First-principles data

Formula & Symmetry & System & experiment & Method & Remark & Result \\
\hline
B4LuV & Pbam & - & - & PBE & - & average volume per atom 10 Å³/atom \\
MgCuO2 & P-6m2 & - & - & PBEsol+U & - & average volume per atom 11 Å³/atom \\
Ba2O6PbZr & I4/m & biaxial ε∥ = -0.8%, (001) plane & - & PBEsol & - & average volume per atom 15 Å³/atom \\
NiP2O6 & P-31m & - & - & PBE & not the ground state & magnetic moment 0.2 μB/atom \\
HfSe2SnTe2 & Pm & biaxial ε∥ = +1.2%, (100) plane & - & LDA & - & mean density of states in a window of roughly ±0.2 eV centred on EF 0.280 states/eV per atom \\
Ag2ZnHgAs2S6 & P1 & on the lattice of Ag2CdHgAs2S6 & - & PBEsol & doubtful & reciprocal of the direction-averaged inverse hole effective mass 0.698 mₑ \\
Ge3PtSe3Te & P4/mmm & - & - & MACE-MPA-0 (machine-learned potential) & - & K0 72 GPa \\
Ta2Ru2CN3 & C2/m & - & - & AM05 & - & mean density of states in a window of roughly ±0.2 eV centred on EF 0.441 states/eV per atom \\
B1 NSc & - & - & volume = 10.94 Å³/atom (diffraction) & PBEsol & - & average volume per atom 11 Å³/atom \\
Pt2S6Sn & P-31m & - & - & PBE+D3(BJ) & - & elastic stiffness constant C13 18.26 GPa; elastic stiffness constant C33 25.80 GPa; elastic stiffness constant C44 8.30 GPa; νH 0.261 \\
CrO4Ru & Pc & - & - & r2SCAN & - & largest local magnetic moment (spin contribution) 2.740 Bohr magnetons \\
L21 AlCo2Fe & - & - & saturation moment per atom = 1.38 μB (at 4.2 or 5 K) & PBE+rVV10L & - & magnetic moment 1.2 μB/atom \\